Formula & Space group & observed & Method & Lattice constant a [Å] & c-axis length [Å] \\
\hline
trigonal Cs$_{3}$As$_{5}$O$_{9}$ & P31m & a = 8.455, c = 6.026 Å (diffraction) & GGA-PBE & 8.719 & 6.231 \\